Lattice constant c, by material and method

### Ce2Sb (I4/mmm)
| source | value | notes |
|---|---|---|
| GGA-PBE | 17.65 Å | calculated |
| experiment | 17.861 Å | 293 K, diffraction |

### Cs2MnF5 (P4/mmm)
| source | value | notes |
|---|---|---|
| HSE06 hybrid DFT | 4.269 Å | calculated |
| experiment | 4.229 Å | 298 K, X-ray diffraction |

### Be2Hf (P6/mmm)
| source | value | notes |
|---|---|---|
| r2SCAN meta-GGA | 3.168 Å | calculated |
| experiment | 3.163 Å | AlB2 type, X-ray diffraction |

### CaMg2Bi2 (P-3m1)
| source | value | notes |
|---|---|---|
| optB86b-vdW | 7.624 Å | calculated |
| GGA-PBE | 7.721 Å | calculated |
| PBE0 | 7.697 Å | calculated |
| DFT-LDA | 7.487 Å | calculated |
| rVV10 | 7.733 Å | calculated |
| r²SCAN-L | 7.676 Å | calculated |
| r²SCAN+rVV10 | 7.652 Å | calculated |
| HSE06 hybrid DFT | 7.694 Å | calculated |
| experiment | 7.651 Å | 173 K, diffraction |
| experiment | 7.68 Å | diffraction |
| experiment | 7.678 Å | CaAl2Si2 type, trigonal, 300 K, neutron powder diffraction |

### Ca5Ir3O12 (P-62m)
| source | value | notes |
|---|---|---|
| r2SCAN meta-GGA | 3.197 Å | calculated |
| GGA-PBEsol | 3.19 Å | calculated |
| experiment | 3.195 Å | powder XRD |
| experiment | 3.194 Å | hexagonal spin-chain, single crystal, single-crystal X-ray diffraction |

### Hf2PbC (P63/mmc)
| source | value | notes |
|---|---|---|
| r2SCAN meta-GGA | 14.59 Å | calculated |
| GGA-PBE | 14.75 Å | calculated |
| experiment | 14.46 Å | MAX phase |
| experiment | 14.47 Å | powder |

### alpha-Ga2O3
| source | value | notes |
|---|---|---|
| GGA-PBE | 13.64 Å | calculated |
| GGA-PBEsol | 13.46 Å | calculated |
| DFT-LDA | 13.33 Å | calculated |
| r2SCAN meta-GGA | 13.47 Å | calculated |
| HSE06 hybrid DFT | 13.44 Å | calculated |
| experiment | 13.429 Å | α (corundum type), 297 K, X-ray diffraction |
| experiment | 13.49 Å | corundum type |

### rutile MgF2 (P42/mnm)
| source | value | notes |
|---|---|---|
| r²SCAN0 | 3.026 Å | calculated |
| PBE0 | 3.056 Å | calculated |
| DFT-LDA | 3.012 Å | calculated |
| rVV10 | 3.083 Å | calculated |
| r²SCAN+D3 | 3.038 Å | calculated |
| GGA-PBEsol | 3.055 Å | calculated |
| OFR2 | 3.039 Å | calculated |
| HSE06 hybrid DFT | 3.054 Å | calculated |
| experiment | 3.052 Å | rutile |
| experiment | 3.052 Å | rutile, single crystal, 298 K, single-crystal X-ray diffraction |
| experiment | 3.052 Å | tetragonal, 298 K |

### LiBO2 (I-42d)
| source | value | notes |
|---|---|---|
| GGA-PBEsol | 6.531 Å | calculated |
| GGA-PBE | 6.611 Å | calculated |
| r2SCAN meta-GGA | 6.536 Å | calculated |
| experiment | 6.511 Å | X-ray diffraction |

### KMnP (P4/nmm)
| source | value | notes |
|---|---|---|
| GGA-PBEsol | 10.38 Å | calculated |
| experiment | 7.629 Å | 295 K, neutron powder diffraction |
| experiment | 7.668 Å | diffraction |

### Mg2PtSi (P63/mmc)
| source | value | notes |
|---|---|---|
| GGA-PBEsol | 8.473 Å | calculated |
| DFT-LDA | 8.397 Å | calculated |
| r2SCAN meta-GGA | 8.517 Å | calculated |
| experiment | 8.542 Å | diffraction |

### WAl2 (P6422)
| source | value | notes |
|---|---|---|
| r2SCAN meta-GGA | 6.753 Å | calculated |
| experiment | 6.606 Å | X-ray diffraction |

### alpha-NaAlO2 (R-3m)
| source | value | notes |
|---|---|---|
| DFT-LDA | 15.65 Å | calculated |
| GGA-PBEsol | 15.9 Å | calculated |
| r2SCAN meta-GGA | 15.81 Å | calculated |
| GGA-PBE | 16.08 Å | calculated |
| experiment | 15.88 Å | α-NaFeO2 type, high-pressure form, synthesised at 110 kbar and 900 C |

### CeRuSi3 (I4mm)
| source | value | notes |
|---|---|---|
| r2SCAN meta-GGA | 9.945 Å | calculated |
| experiment | 9.927 Å | BaNiSn3 type |
| experiment | 9.92 Å | tetragonal BaNiSn3 type, powder X-ray diffraction |

### D019 Fe3Sn
| source | value | notes |
|---|---|---|
| r2SCAN meta-GGA | 4.349 Å | calculated |
| GGA-PBE | 4.311 Å | calculated |
| experiment | 4.361 Å | Ni3Sn type (D0_19), X-ray diffraction |
| experiment | 4.355 Å | powder X-ray diffraction |

### Ti2SiC MAX phase
| source | value | notes |
|---|---|---|
| r2SCAN meta-GGA | 12.79 Å | calculated |
| experiment | 12.804 Å | powder XRD |